DFT results

Formula; Space group; Case; Theory; Volume [Å³/atom]; observed
KPrTe4; P4/nbm; -; r2SCAN meta-GGA; 36; volume 34.89 Å³/atom (diffraction)
NiGeSb; Pbca; -; r2SCAN+rVV10; 18; -
Sr4GaSi3; Pmm2; -; r2SCAN meta-GGA; 29; -
LiSrLaF6; P3; -; HSE06 hybrid DFT; 13; -
chromium monosilicide (CrSi); P213; -; r2SCAN meta-GGA; 12; volume 12.33 Å³/atom (diffraction)
V3Sn; Cmcm; no spin; r2SCAN meta-GGA; 15; V3Sn (Pm-3n): volume 15.39 Å³/atom (diffraction)
MoRuBe; Pnma; -; r2SCAN+rVV10; 12; -
Mn3WO6; R-3; -; r2SCAN meta-GGA; 12; volume 11.96 Å³/atom (diffraction)
In2AlAs3; I-4m2; -; r2SCAN+rVV10; 26; -
Fe2Al; P-3m1; -; r2SCAN meta-GGA; 12; -
NdYI3; C2/m; -; r2SCAN+rVV10; 38; -
CaNi3Zn2; Cmmm; -; r2SCAN+rVV10; 14; -